Q: What does DFT (PBE) give for ZrSe2 [P-3m1]?
A: The volume is 29 Å3/atom.

Task: estimate the r2SCAN+U result for CoF4 [R-3] (element: Li).
Answer: computed band gap after filling with lithium 1.29 eV

Task: estimate the r2SCAN+rVV10 result for trigonal Mn2TeO6 [P-31c, No. 163].
Answer: volume 11 Å3/atom

Task: estimate the DFT (PBE) result for monoclinic UBaRbTe3 [C2/m, No. 12].
Answer: site magnetic moment (max.) 2.78 μB, net magnetization 0.00 T and energetic preference for ferromagnetism over the lowest-lying alternative ordering -5 meV per magnetic atom

Task: estimate the r2SCAN meta-GGA result for orthorhombic Cr2TiH6 [Immm, No. 71].
Answer: volume increase of the magnetic state relative to the nonmagnetic state 11.75 % and degree of lattice deformation between the magnetic and nonmagnetic structures 2.46 %

Task: estimate the r2SCAN meta-GGA result for rhombohedral VCdF6 [R-3, No. 148].
Answer: volume 14 Å3/atom

Q: What does DFT (PBE) give for orthorhombic Zn7La2 [Cmcm, No. 63]?
A: The net magnetic moment μ is 0.0 μB/atom.

Task: estimate the r2SCAN+U result for CoPt2ScO6 [Imma].
Answer: G-modulus 94 GPa and tensile modulus 247 GPa

Q: What does r2SCAN+U give for orthorhombic strontium iron niobate [Cmmm, No. 65]?
A: The computed bandgap is 2.1 eV.
Experiment gives Sr2FeNbO6 (cubic double perovskite, Fm-3m) a band gap of 2.06 eV.

Task: estimate the r2SCAN meta-GGA result for trigonal MgCs2Ge4 [P3m1, No. 156].
Answer: computed bandgap 1.5 eV

Q: What does r2SCAN+U give for spinel Ni3O4?
A: The volume is 10 Å3/atom.

Q: What does DFT (PBE) give for rhombohedral Rh3Er2Si [R-3m, No. 166] (treated as non-magnetic)?
A: The volume is 17 Å3/atom.

Q: What does r2SCAN+rVV10 give for PbTaS2 [P63/mmc]?
A: The computed bandgap is 0.0 eV.
In experiments on it, the band gap is 0 eV (a metal, no gap).

Q: What does r2SCAN+D4 give for orthorhombic C2N2S [Fmm2, No. 42]?
A: The net magnetic moment μ is 0.0 μB/atom.

Task: estimate the r2SCAN+rVV10 result for tetragonal TlInTe2 [I4/mcm].
Answer: ρ 7.27 g cm⁻³, decomposition energy (negative if stable) -83 meV atom⁻¹ and cohesive energy (E_coh) 2.98 eV/atom

Task: estimate the r2SCAN meta-GGA result for BeW3N6 [R3m].
Answer: volume 9 Å3/atom